First-principles data

| Formula | Symmetry | System | Method | Remark | Result | expt. |
|---|---|---|---|---|---|---|
| InGa2P2Sb | Cm | - | LAK | doubtful: it includes the strain energy of another functional's geometry | formation energy -0.40 eV per atom | - |
| RuPd2NiGe2 | P-4m2 | - | r²SCAN | without LO-TO splitting | top zone-centre optical mode 281 cm^-1 | - |
| Ba2S4Sn | Ama2, orthorhombic | - | r2SCAN+SOC | - | CBM effective mass 0.56 m_e | - |
| Al4Co6NbTa | I4/mmm, tetragonal | (001) in-plane biaxial strain of -2.25% | HSEsol | - | calculated energy band gap 0.00 eV | - |
| Ni2ScZr | P4/mmm, tetragonal | - | MACE-MPA-0 (machine-learned potential) | - | average volume per atom 16.5 Å³/atom | - |
| Cd5ZnS4Te2 | P3m1 | - | r²SCAN | - | average volume per atom 27.4 Å³/atom | - |
| MgZn2Sb2 | P-3m1 | - | GGA-PBEsol | without LO-TO splitting | top zone-centre optical mode 194 cm^-1 | - |
| MgHgGe2As4 | I-4 | - | optB88-vdW | - | highest Γ-point phonon frequency of the simulation cell 296.6 cm^-1 | - |
| AlGa4N5 | I-4, tetragonal | - | GGA-PBEsol | - | calculated energy band gap 2.16 eV | Al0.2Ga0.8N (alloy, P63mc): band gap = 3.81 eV (film, photoluminescence peak) |
| BiF4Fr2H2Rb | I4/mmm, tetragonal | - | N12 | - | CBM effective mass 0.87 m_e | - |
| In3AsSb2 | P3m1 | - | HSE | - | calculated energy band gap 0.00 eV | - |
| Au2CuMo | P4mm, tetragonal | - | MS2 | - | average DOS within approximately ±0.2 eV of the Fermi level 0.533 states/eV per atom | - |
| chalcopyrite CuGaTe2 | I-42d, tetragonal | - | HSE | - | calculated energy band gap 1.31 eV | band gap = 1.18 eV (chalcopyrite) |
| CdIn3Rh2 | Fmmm, orthorhombic | - | GGA-PBEsol | - | average DOS within approximately ±0.2 eV of the Fermi level 0.477 states/eV per atom | - |
| CuRh2Si | P4/mmm, tetragonal | - | HSE | - | average DOS within approximately ±0.2 eV of the Fermi level 0.281 states/eV per atom; average v_F 6.582 10⁵ m/s | - |
| PdV2 | P4/nmm, tetragonal | at a pressure of 2 GPa | r2SCAN-L | - | average volume per atom 13.8 Å³/atom | - |
| AlLu2Pt | Amm2, orthorhombic | - | HSE | - | average DOS within approximately ±0.2 eV of the Fermi level 0.703 states/eV per atom; average v_F 4.006 10⁵ m/s | - |
| AlC2Ta3 MAX phase | - | [1-100] axis strained uniaxially by +1% | r²SCAN | - | frequency of the lowest Γ-point optical mode (negative values denote imaginary frequencies) 49.97 cm^-1 | - |
| AuBr4Tl | C2/m, monoclinic | - | LDA | - | formation energy -0.66 eV per atom | - |
| Ga4Al2P5Sb | P3m1 | - | GFN1-xTB (tight binding) | - | average volume per atom 22.7 Å³/atom | - |
| CdSeSn4Te4 | R3m, rhombohedral | using the Sn4GeSeTe4 cell parameters | GGA-PBEsol | - | frequency of the lowest Γ-point optical mode (negative values denote imaginary frequencies) 39.49 cm^-1 | - |
| AuNiPd4 | P4/mmm, tetragonal | - | HSE | doubtful: the run may have ended in a false, metastable or unconverged electronic or spin state | frequency of the lowest Γ-point optical mode (negative values denote imaginary frequencies) -159.1 cm^-1 | - |
| CdSnSrZn2 | Imm2, orthorhombic | - | GGA-PBEsol | - | average volume per atom 22.9 Å³/atom | - |
| CaHf3O8Sr | Cm, monoclinic | - | SOGGA | - | ε_∞ (isotropic average) 3.835; direction-averaged n(0) 1.958 | - |
| AlGaMn | P42/mmc, tetragonal | - | SevenNet-l3i5 (machine-learned potential) | - | frequency of the lowest Γ-point optical mode (negative values denote imaginary frequencies) 97.07 cm^-1 | - |
| R-Nb2O5 | C2/m, monoclinic | - | SevenNet-0 (machine-learned potential) | - | average volume per atom 14.7 Å³/atom | volume = 14.64 Å³/atom (diffraction) |
| AuMoRu | I4mm, tetragonal | - | optB88-vdW | - | formation energy 0.19 eV per atom | - |
| CuGaMgY | F-43m, cubic | - | r²SCAN | - | electron-phonon resistivity at 300 K 16.6 μΩ cm | - |
| Sr6AgN | C2/m | - | PET-MAD-S 1.6 (machine-learned potential) | - | formation energy -0.27 eV per atom | - |
| SnMo3Se2Te6 | P3m1 | - | r2SCAN+rVV10 | - | average volume per atom 25.8 Å³/atom | - |
| LaRh2Zn2B | P4/mmm | - | LAK | - | formation energy -0.60 eV per atom | - |
| FNbO2 | Cc, monoclinic | - | LDA | without LO-TO splitting | top zone-centre optical mode 985 cm^-1 | - |